Q: What does PBE give for delafossite-type copper tantalum nitride (uniaxially strained by -2% along [1-100]) (remark: doubtful)?
A: The average electron effective mass is 0.37 m₀.

Task: estimate the PET-OMat-S (machine-learned potential) result for KMgSb in No. 129.
Answer: lowest optical phonon frequency at Γ (imaginary shown as negative) 73.58 cm⁻¹

Q: What does PBE0@PBE give for a sheet of HfSn3Se6S2 (-1.5% biaxial strain in its plane)?
A: The theoretical bandgap energy is 1.56 eV.

Q: What does TPSS give for L12 TiPt3 (constrained to the TiAl3 lattice) (remark: doubtful)?
A: The electronic density of states near the Fermi level (within about 0.2 eV) is 0.383 states/eV per atom.

Q: What does PET-MAD-S 1.6 (machine-learned potential) give for InGa2P2As in P3m1?
A: The K0 is 68 GPa.

Task: estimate the HSEsol result for CaF2 (calcium fluoride) in No. 123.
Answer: theoretical bandgap energy 7.38 eV
In experiments on CaF2 (Fm-3m), the band gap is 11.92 eV.

Q: What does PET-OMat-S (machine-learned potential) give for Ti2CN in No. 65?
A: The energy difference ΔE with respect to the Cm ordered configuration is 1.570 meV atom⁻¹.

Task: estimate the PBE+D3(BJ) result for Ta2PdS6 in No. 12.
Answer: volume 18.7 Å³/atom
In the lab, Ta2PdS6 (C2/m) shows a volume of 19.25 Å³/atom (diffraction).